Simulation summary

| compound | symmetry | case | method | theoretical energy gap [eV] | expt. |
|---|---|---|---|---|---|
| TeO2 | Fdd2 | +3% biaxial strain in the (001) plane, other dimensions held | DFT-HSE06 | 4.19 | unstrained TeO2 (P43212): band gap = 3.69 eV (powder, 295 K, diffuse reflectance) |
| N₄TaTi₂Zr | R3m, #160 | - | DFT-PBEsol | 0.00 | - |
| Br₃Si | R3̄, #148 | under 1 GPa | TASK | 5.57 | - |
| gamma′-GaSe | - | - | r2SCAN+D3(BJ) | 1.30 | GaSe (phase not stated): band gap = 2.13 eV (0 K) |
| AgCuO₂ | C2/m, #12 | - | DFT (LDA) | 0.00 | - |
| Ag₂Ba₂In | Immm, #71 | - | DFT-HSE06 | 0.00 | - |
| MgHgZn2Te2Se2 | C2 | - | AM05 | 0.96 | - |
| BaHfO₆Sc₂ | R3, #146 | - | DFT-HSE06 | 5.98 | - |
| ordered In₀.₅Al₀.₅P₀.₅As₀.₅ | Pmm2, #25 | biaxial ε_∥ = +1%, (001) plane | rSCAN | 1.52 | - |
| CoPt8 | I4/mmm | +1.5% biaxial strain in the (001) plane | TM | 0.00 | - |
| PtS₄Sn | Imma, #74 | same cell size and shape as SnPtSe₄ | DFT (LDA) | 0.72 | - |
| Bi₂In₂O₅S | P1, #1 | - | evGW0@r2SCAN | 2.40 | - |
| CSi₉ | I4̄, #82 | - | GFN1-xTB (tight binding) | 0.86 | - |
| CoSn₂ | I4/mcm, #140 | under uniaxial strain of +3% in the [110] direction | DFT (LDA) | 0.00 | - |
| GeSe₂Y₃ | C2/m, #12 | - | DFT-HSE06 | 0.00 | - |
| AlBGaInP₄ | Pm, #6 | - | HSE12s | 1.22 | - |